DFT results

Within HSE, TiSnPtSe6 (space group P312) (at 2 GPa) is found to have a computed band-gap energy of 0.50 eV.
Within HSE, CsMnFeCl6 (space group P312) (remark: not the ground state) is found to have a computed band-gap energy of 2.36 eV.
HfZr4In (space group Cmmm) was studied in rev-vdW-DF2, where its computed band-gap energy equals 0.00 eV.
Within HSE06+D3, WMo2Se6 (space group P-6m2) is found to have a computed band-gap energy of 1.54 eV.
Within rev-vdW-DF2, Ti2ZrSiGe5 (space group C2) is found to have a computed band-gap energy of 0.00 eV.
CrO2Cl2 (space group P2_1) (at a pressure of 1 GPa) was studied in MS1, where its computed band-gap energy equals 2.54 eV.
Within r²SCAN, RbKOsO2F4 (space group Cm) (at a pressure of 8 GPa) is found to have a computed band-gap energy of 1.68 eV.
MgBe3Se4 (space group P-43m) (+1.5% isotropic strain within the (001) plane) was studied in B1WC, where its computed band-gap energy equals 3.42 eV.
GeHf6C6Sn (space group R3m) was studied in r²SCAN, where its computed band-gap energy equals 0.00 eV.
half-Heusler ScAuSn was studied in HSEsol, where its computed band-gap energy equals 0.30 eV.
PbGe4SiN8 (space group I-4) was studied in RS-DDH, where its computed band-gap energy equals 2.45 eV.
Within HSE06+D3(BJ), BiS (bismuth monosulfide) (space group C2/m) (at a pressure of 3 GPa) is found to have a computed band-gap energy of 0.00 eV.
Sr4Zr3O10 (space group I4/mmm) (ε_[110] = +2%, uniaxial) was studied in r²SCAN, where its computed band-gap energy equals 3.70 eV.
Measurements on TeO3 (VF3-type rhombohedral (phase I, beta-TeO3), R-3c) find a band gap of 3.25 eV (powder). Within WC, TeO3 (space group P6322) is found to have a computed band-gap energy of 0.31 eV.
CSe2 (carbon diselenide) (space group P4_2/mnm) (P = 2 GPa, starting from P41212) was studied in rVV10, where its computed band-gap energy equals 1.03 eV.
Pb4SnSe3Te2 (space group R-3m) was studied in PBE0, where its computed band-gap energy equals 1.25 eV.
Within HSE06+D3(BJ), VSSe (space group Cm) is found to have a computed band-gap energy of 0.61 eV.
IrIn2BiO8 (space group Cmmm) (+1.6% isotropic strain within the (001) plane) was studied in vdW-DF2, where its computed band-gap energy equals 0.00 eV.
Within HSE, GdBiSO2 (space group Cm) is found to have a computed band-gap energy of 2.46 eV.
Within HSE, Ru3Al2Si (space group Cmmm) is found to have a computed band-gap energy of 0.00 eV.
Within PBEsol0, Ni2V2O7 (nickel pyrovanadate) (space group C2/c) (remark: not the ground state) is found to have a computed band-gap energy of 4.04 eV.
C6H8N2O2 (space group P2_1/c) (+1% isotropic strain within the (010) plane) was studied in LDA, where its computed band-gap energy equals 2.28 eV.
CrRu2MgZn (space group Pmmn) (+1.5% isotropic strain within the (100) plane) was studied in HSE, where its computed band-gap energy equals 0.00 eV.
orthorhombic silicon disulfide (space group Ibam) (ε_[001] = +1%, uniaxial) was studied in r2SCAN+D3(BJ), where its computed band-gap energy equals 3.16 eV.